Calculated properties

With B3PW91, we obtain for Zr2GeSiO8 (space group C2/m) a theoretical bandgap energy of 3.3 eV.
With r2SCAN, we obtain for CaCdAl8O14 (space group C2) (remark: without LO-TO splitting) a maximum zone-center phonon frequency (no LO-TO splitting) of 933 1/cm.
Calculations on tetragonal Fe2B (space group I4/mcm) with r²SCAN+rVV10 yield a magnetic moment of 1.5 μ_B/atom. Experiment gives it a saturation moment per atom of 1.27 μB (CuAl2 type).
Calculations on monoclinic Ag2CO3 ((010) plane strained biaxially by +0.75%) with PBEsol yield an E_strained − E_unstrained of 0.386 meV atom⁻¹ and a half-trace of the in-plane stress tensor (compression negative) of 0.664 GPa.
Calculations on TiAgAu (space group I4mm) with r2SCAN yield an average DOS within approximately ±0.2 eV of the Fermi level of 0.461 states/eV per atom, an average vF of 3.538 10⁵ m/s, a spin polarization ratio near the Fermi energy of 40.87 % and a largest local spin magnetic moment μ_spin of 0.480 μ_B.
Calculations on HfTaCd (space group P4/nmm) (lattice fixed to that of HfTaAg) with LDA yield a theoretical bandgap energy of 0.0 eV.
With LAK, we obtain for Nb2TaMo (space group Pmmm) an average DOS within approximately ±0.2 eV of the Fermi level of 1.079 states/eV per atom and an average vF of 5.653 10⁵ m/s.
Calculations on Sr2AgAs (space group R-3m) with LAK yield an E_form of -0.8 eV per atom.
Calculations on Rb2ZrClBr5 (space group I4mm) with LDA yield a V/N of 30 Å3/atom.
Calculations on La4Co2Zn2BC (space group I4/mmm) with PBEsol yield a V/N of 21 Å3/atom.
With r2SCAN, we obtain for ZnAs (space group P-1) a V/N of 21 Å3/atom. In experiments on ZnAs (Pbca), the volume is 19.49 Å³/atom (300 K, diffraction).
Calculations on Au3SbSe4 (space group I-42m) with PBEsol yield an average DOS within approximately ±0.2 eV of the Fermi level of 0.436 states/eV per atom, a G_Hill of 11.05 GPa, a Hill-averaged Young's modulus of 31.44 GPa, a C11 of 76.99 GPa, a C12 of 63.76 GPa and a C13 of 63.41 GPa.
With HSE06, we obtain for Ti3VC4 (space group Pm-3m) (remark: doubtful: it includes the strain energy of another functional's geometry) an alloy formation enthalpy from the Fm-3m parent compounds TiC and VC of 5.585 meV atom⁻¹.
With HSE06, we obtain for LaMnAsO6 (space group P312) (remark: without LO-TO splitting) a maximum zone-center phonon frequency (no LO-TO splitting) of 747 1/cm.
With HSE06, we obtain for GePb2Te3 (space group P-3m1) (under 6 GPa) (remark: without LO-TO splitting) a maximum zone-center phonon frequency (no LO-TO splitting) of 163 1/cm.
Calculations on Hg4ZnSe2Te3 (space group R3m) (-1% biaxial strain in the (11-20) plane) with PBEsol yield a frequency of the lowest Γ-point optical mode (negative values denote imaginary frequencies) of 16.28 1/cm.
With PBEsol, we obtain for CaNiPN (space group P4/nmm) (remark: without LO-TO splitting) a maximum zone-center phonon frequency (no LO-TO splitting) of 970 1/cm.
With GAM, we obtain for Ti3NbAl2Ru6 (space group C2/m) an E_form of -0.7 eV per atom.
Calculations on HfTe (space group Pnma) with r2SCAN yield a ρ of 10.62 g/cc, a ⟨dNN⟩ of 2.879 Å, a cell length a of 7.474 Å, a lattice constant b of 3.724 Å, a c-axis lattice parameter of 6.877 Å and an avg. NN distance at the Hf site (8 neighbors) of 3.003 Å.
With r2SCAN, we obtain for φ-AgIn2 (space group I4/mcm) (remark: doubtful: the k-mesh, or the interpolation on it, may be too coarse) a cell length a of 6.853 Å, a c-axis lattice parameter of 5.736 Å and a ⟨dNN⟩ of 2.930 Å. In the lab, AgIn2 (I4/mcm) shows a = 6.881, c = 5.62 Å (diffraction).
Calculations on BaBeGeO4 (space group Cm) (lattice fixed to that of BaBeSiO4) with HSE06 yield a ⟨dNN⟩ of 1.758 Å and an avg. NN distance at the Ge site (4 neighbors) of 1.730 Å.
With optB88-vdW, we obtain for Ta2MoSe4Te2 (space group P3m1) (-1.2% axial strain in the [11-20] direction) an average DOS within approximately ±0.2 eV of the Fermi level of 0.740 states/eV per atom.
With HSE06, we obtain for CdZn2STe2 (space group I-4m2) (+1.5% axial strain in the [001] direction) a theoretical direct gap Eg,dir of 1.635 eV, an E_strained − E_unstrained of 0.751 meV atom⁻¹ and an axial stress under uniaxial loading (tensile positive) of 0.592 GPa.
With MACE-MPA-0 (machine-learned potential), we obtain for BaSr2LaO4 (space group Cm) a V/N of 19 Å3/atom.